Simulation summary

2H-GaCuO2 in P63/mmc, (10-10)-oriented surface, 10.5 Å thick layer by HSE06+D3(BJ) => electron affinity (EA) 3.92 eV
1T-stannic selenide in P-3m1, 2D form, 5-layer stack by PBE+D3(BJ) => electron affinity (EA) 5.30 eV [experimental value: SnSe2 (P-3m1): electron affinity 5.18 eV (n-type)]
Ga3AsSb2 in Imm2, (010)-oriented surface, 19.3 Å thick layer by DFT (LDA) => electron affinity (EA) 4.68 eV
Si2GeN4 in P21/m, (010)-oriented surface, 4.4 Å thick layer by HSE06@PBE => electron affinity (EA) 4.78 eV
Hg2ZnS2Se in P3m1, (11-20)-oriented surface, 4.2 Å thick layer by DFT (LDA) => electron affinity (EA) 4.35 eV
MgZn4O5 in I4/mmm, (110)-oriented surface, 4.3 Å thick layer by DFT-PBEsol => electron affinity (EA) 3.94 eV [experimental value: Zn0.8Mg0.2O (P63mc): electron affinity 3.7 eV (film, UPS and UV-vis Tauc gap)]
fluorite-type SrCl2 in Fm-3m, (111) surface, 12.0 Å film by PBE+D4 => electron affinity (EA) 2.00 eV
In2SeS in R3m, sheet, 3 layers by PBE+D3(BJ) (remark: doubtful) => electron affinity (EA) 5.05 eV